First-principles data

compound; space group; case; method; remark; result; measured
trigonal TaNbCN; P3m1; (11-20) facet, 4.5 Å film; GGA-PBE; -; density of states within about 0.2 eV of the Fermi energy 0.709 states/eV per atom; -
MnSnCl6; R3; -; SevenNet-0 (machine-learned potential); doubtful: it includes the strain energy of another functional's geometry; ΔEf -1.09 eV per atom; -
trigonal HfSn3Se8; P-3m1; isolated sheet, 2 layers; optB88-vdW; -; theoretical direct band gap 0.319 eV; -
Cd2AsPSe6; -; isolated sheet; r²SCAN; doubtful; ionization energy 6.09 eV; -
BiSbTe3; P2/m; -; PBE+D4; doubtful: the gap is so narrow that the bands may be crossed or inverted; theoretical direct band gap 0.048 eV; -
monoclinic TiMo3Te8; Pm; -; PBE+D3(BJ); -; mean interlayer distance 13.03 angstrom; -
3R-CaSi2; R-3m; (10-11) surface, 12.9 Å film; revPBE; -; workfunction 3.69 eV; -
orthorhombic Fe3CoPdNi; Amm2; (010) facet, 3.7 Å film; GGA-PBEsol; -; "density of states within about 0.2 eV of the Fermi energy 1.109 states/eV per atom; spin polarization near the Fermi level -72.07 %; largest local magnetic moment (spin contribution) 2.996 μ_B"; -
epsilon-indium monoselenide; -; -; HSE06@PBE; -; theoretical direct band gap 0.889 eV; band gap 1.31 eV (4 K, near-band-edge photoluminescence peak)
NaBiS2; -; (11-20) film, about 8 Å thick ({110} on the underlying cubic axes), with Y for the outermost Bi; LAK; -; ionization energy 5.30 eV; -
Sb4SeTe5; -; neutral selenium-on-tellurium antisite (site 2 of 3) in a sheet, 20-atom cell, from the pure elements; r²SCAN; doubtful: it includes the strain energy of another functional's geometry; formation energy -0.15 eV; -
orthorhombic TiW; Cmmm; (010) facet, 9.0 Å film; GGA-PBE; -; theoretical band gap 0.00 eV; -